DFT results

ZrTiSi2 (Pmn21) by PET-MAD-S 1.6 (machine-learned potential) (remark: without LO-TO splitting) -> highest zone-center phonon 417 cm⁻¹
ScRuB (P-62m) by PET-MAD-S 1.6 (machine-learned potential) (remark: without LO-TO splitting) -> highest zone-center phonon 507 cm⁻¹
GeSi5 (I-4m2), -1.5% biaxial strain in the (110) plane, other dimensions held by PET-MAD-S 1.6 (machine-learned potential) (remark: without LO-TO splitting) -> highest zone-center phonon 517 cm⁻¹
Se (P3_121), (0001) plane strained biaxially by -3% by PBE+D3(BJ) (remark: without LO-TO splitting) -> highest zone-center phonon 197 cm⁻¹; vs observed: unstrained Se (trigonal, P3121): highest zone-centre phonon = 237 cm⁻¹ (A1 Raman)
ordered Cs2Hf0.5Zr0.5I6 (R-3m) by PET-OMat-S (machine-learned potential) (remark: without LO-TO splitting) -> highest zone-center phonon 189 cm⁻¹
TaNbO5 (Pmc2_1), under biaxial strain of +2.4% in the (010) plane, other dimensions fixed by GGA-PBEsol (remark: without LO-TO splitting) -> highest zone-center phonon 992 cm⁻¹
LaCuOS (P4/nmm) by r²SCAN (remark: without LO-TO splitting) -> highest zone-center phonon 470 cm⁻¹
Sr2CuAsO6 (Fm-3m) by GGA-PBEsol (remark: without LO-TO splitting) -> highest zone-center phonon 663 cm⁻¹
AgAl3 (P4/mmm), under biaxial strain of -3% in the (001) plane, other dimensions fixed by EAM (force field) (remark: without LO-TO splitting) -> highest zone-center phonon 313 cm⁻¹
Be2LiZnAl2 (Pm) by PET-OMat-S (machine-learned potential) (remark: without LO-TO splitting) -> highest zone-center phonon 582 cm⁻¹
C15 LaNi2 by r²SCAN (remark: without LO-TO splitting) -> highest zone-center phonon 214 cm⁻¹
LiZrNbAu (Pmm2) by SevenNet-l3i5 (machine-learned potential) (remark: without LO-TO splitting) -> highest zone-center phonon 425 cm⁻¹
Ba3P (P6_3/mcm), under an applied pressure of 6 GPa by GGA-PBEsol (remark: without LO-TO splitting) -> highest zone-center phonon 279 cm⁻¹
zinc-blende InP, -2.25% strain along [110], no Poisson relaxation by GGA-PBEsol (remark: without LO-TO splitting) -> highest zone-center phonon 305 cm⁻¹; vs observed: InP (F-43m): highest zone-centre phonon = 304 cm⁻¹ (at room temperature, by Raman scattering, on a single crystal)
ordered Cd0.5Zn0.5S (R3m) by DFT-LDA (remark: without LO-TO splitting) -> highest zone-center phonon 351 cm⁻¹
ZrMoSi4 (Cmme) by PET-OMAD-S (machine-learned potential) (remark: without LO-TO splitting) -> highest zone-center phonon 359 cm⁻¹
MoPb2 (P6_222) by r²SCAN (remark: without LO-TO splitting) -> highest zone-center phonon 153 cm⁻¹
CdI2-type HfSe2 by PBE+D3(BJ) (remark: without LO-TO splitting) -> highest zone-center phonon 219 cm⁻¹
CuPt-ordered Ga0.5Al0.5As (R3m), -2.25% strain along [0001], no Poisson relaxation by GGA-PBE (remark: without LO-TO splitting) -> highest zone-center phonon 365 cm⁻¹
B1 BaO by GGA-PBEsol (remark: without LO-TO splitting) -> highest zone-center phonon 95 cm⁻¹; vs observed: highest zone-centre phonon = 146 cm⁻¹ (infrared TO mode)
ordered W0.5Mo0.5S2, sheet, isotropic in-plane strain of +0.75% by GGA-PBEsol (remark: without LO-TO splitting) -> highest zone-center phonon 456 cm⁻¹
KLuF4 (R-3m) by GGA-PBE (remark: without LO-TO splitting) -> highest zone-center phonon 451 cm⁻¹
KI (P6_3/mmc) by PBE+D3(BJ) (remark: without LO-TO splitting) -> highest zone-center phonon 145 cm⁻¹; vs observed: KI (Fm-3m): highest zone-centre phonon = 101 cm⁻¹ (film, far-infrared transmission)
LuCu2Li (Fm-3m), constrained to the LuCu2In lattice by PET-OMAD-S (machine-learned potential) (remark: without LO-TO splitting) -> highest zone-center phonon 312 cm⁻¹
Pt5Co4Pd (P4/m) by EAM (force field) (remark: without LO-TO splitting) -> highest zone-center phonon 230 cm⁻¹
In2CrO6 (P-31m), +3% uniaxial strain along [0001], other dimensions held by MACE-MPA-0+D3(BJ) (machine-learned potential) (remark: without LO-TO splitting) -> highest zone-center phonon 556 cm⁻¹
ordered Mg0.5Cd0.25Zn0.25O (P4/mmm) by GGA-PBE (remark: without LO-TO splitting) -> highest zone-center phonon 544 cm⁻¹
ZrS2 (P4_2/nmc) by SevenNet-l3i5 (machine-learned potential) (remark: without LO-TO splitting) -> highest zone-center phonon 358 cm⁻¹; vs observed: ZrS2 (P-3m1): highest zone-centre phonon = 335 cm⁻¹ (Raman at room temperature)
Hg6STe5 (P-4m2) by PET-MAD-S 1.6 (machine-learned potential) (remark: without LO-TO splitting) -> highest zone-center phonon 203 cm⁻¹
SiGe (P21/m), -1.2% biaxial strain in the (001) plane by GFN1-xTB (tight binding) (remark: without LO-TO splitting) -> highest zone-center phonon 450 cm⁻¹; vs observed: Si0.5Ge0.5 (diamond-type random alloy, Fd-3m): highest zone-centre phonon = 490 cm⁻¹ (film, 300 K, Raman scattering)
wurtzite ZnO (P6_3mc), +2% strain along [1-100], no Poisson relaxation by PW91 (remark: without LO-TO splitting) -> highest zone-center phonon 512 cm⁻¹; vs observed: ZnO (P63mc): highest zone-centre phonon = 552 cm⁻¹ (the silent B1 mode, at 10 K, by inelastic neutron scattering, on a single crystal)
ordered Sc0.5Ga0.5BN2 (P-42m) by GGA-PBEsol (remark: without LO-TO splitting) -> highest zone-center phonon 871 cm⁻¹